DFT results

ordered LuGa0.5Al0.5O3 (C2/m); PBE; computed smallest direct gap 3.963 eV
RuSi (P-6m2); PBEsol; volume 13 Å³/atom
In2BP3 (P3m1); PET-OMAD-S (machine-learned potential); elastic constant C44 29.35 GPa
ordered Sc2Se0.5Te2.5 (Cm); rVV10; density 5.068 g/cm³; mean distance to the nearest neighbour 2.824 Å; lattice constant a 14.92 Å; lattice constant b 3.901 Å; lattice constant c 10.19 Å; β of the conventional cell 97.83 °
rock-salt lithium iodide; r2SCAN (remark: doubtful); mean distance to the nearest neighbour 2.995 Å; lattice constant a 5.990 Å; mean distance from the I site to its 6 nearest neighbours 2.995 Å; vs measured: a = 6 Å (rock salt, X-ray diffraction)
Cd2As3I (C2/c); PBE; formation energy -0.2 eV/atom
HfSnGe2O8 (Cmm2), (001) plane strained biaxially by +2.25%; PBEsol (remark: without LO-TO splitting); highest zone-center phonon frequency 762 cm-1
Li8PbO6 (R-3); SevenNet-0+D3(BJ) (machine-learned potential); volume 9 Å³/atom; vs measured: volume = 9.24 Å³/atom (diffraction)
Ru2CoNi (R-3m); revPBE (remark: doubtful: it includes the strain energy of another functional's geometry); formation energy 0.2 eV/atom
ordered HgS0.4Se0.4Te0.2 (I-4m2); Stillinger-Weber (force field); volume 28 Å³/atom
TaCoW2 (F-43m), (001) plane strained biaxially by +2%; SevenNet-0 (machine-learned potential) (remark: not the ground state); volume 15 Å³/atom
HfVCN (R3m); SCAN; density of states within about 0.2 eV of the Fermi level 0.439 states/eV per atom; mean Fermi velocity 4.112 10⁵ m/s
Sc2InN3 (P-3m1), (0001) plane strained biaxially by -2.4%; PET-MAD-S 1.6 (machine-learned potential); volume 11 Å³/atom
potassium fluoride (Fm-3m), +2% [001] uniaxial strain, lateral dimensions fixed; revPBE+D3(BJ); energy relative to the unstrained cell 1.533 meV/atom; uniaxial stress, positive in tension 1.254 GPa
PbF2 (Fm-3m); CHGNet 0.3.0 (machine-learned potential); volume 18 Å³/atom; vs measured: volume = 17.38 Å³/atom (diffraction)
PbSnSTe (R3m), +1.2% biaxial strain in the (0001) plane; PBE; volume 31 Å³/atom
niobium phosphide (P-6m2); PET-MAD-S 1.6 (machine-learned potential); formation energy -1.1 eV/atom
1T-platinum diselenide (P-3m1), +1.5% (0001) biaxial strain, out-of-plane dimension fixed; PBE+D3(BJ); computed band gap 0.0 eV; vs measured: PtSe2 (1T, P-3m1): band gap = 0.62 eV (film, bilayer, scanning tunneling spectroscopy)
Ge4SSe3 (Pm); rev-vdW-DF2; mean electron effective mass 0.23 m_e
SnPbSi2Ge4 (I-4); LDA; computed band gap 0.2 eV
Mg2Co3Fe3C2 (P-4m2); LAK; density of states within about 0.2 eV of the Fermi level 0.630 states/eV per atom; spin polarisation near the Fermi level -44.82 %; largest spin moment on one atom 2.660 μB
ordered Ge0.375Si0.625 (Amm2), (001) plane strained biaxially by +1.5%; r2SCAN; energy relative to the unstrained cell 4.763 meV/atom; mean in-plane stress, positive in tension 2.438 GPa
Ga2SeS (P-6m2), -1.6% uniaxial strain along [1-100]; PBE+D3(BJ); mean electron effective mass 0.16 m_e
EuAl2Si2 (P-3m1), uniaxial strain ε = +1% along [0001]; PET-OMat-S (machine-learned potential); volume 22 Å³/atom; vs measured: unstrained EuAl2Si2 (P-3m1): volume = 21.98 Å³/atom (293 K, diffraction)
L12 NbRu3 (Pm-3m), -1.6% biaxial strain in the (001) plane; PBEsol (remark: without LO-TO splitting); highest zone-center phonon frequency 222 cm-1
InGa3N3As (Cm); LDA; formation energy -0.3 eV/atom
La3NbO7 (Cmcm), (001) plane strained biaxially by -2.4%; r2SCAN; volume 14 Å³/atom; vs measured: unstrained La3NbO7 (Cmcm): volume = 15.01 Å³/atom (diffraction)
TiMo (Cmmm), +1% biaxial strain in the (001) plane; PBE; longest distance from Ti to its first shell of neighbours 3.210 Å; strain normal to the (001) plane -1.035 %
RhCoAl2 (P4/mmm); PBE; lattice constant a 2.940 Å; lattice constant c 5.829 Å; density 7.113 g/cm³; mean distance to the nearest neighbour 2.517 Å
PdAuSn8 (C222), (001) plane strained biaxially by +0.75%; PBEsol; volume 24 Å³/atom
BaSr2Hf3O9 (P-3m1); PBE; mean electron effective mass 0.47 m_e
ordered Mo0.875W0.125 (Im-3m); EAM (force field); volume 16 Å³/atom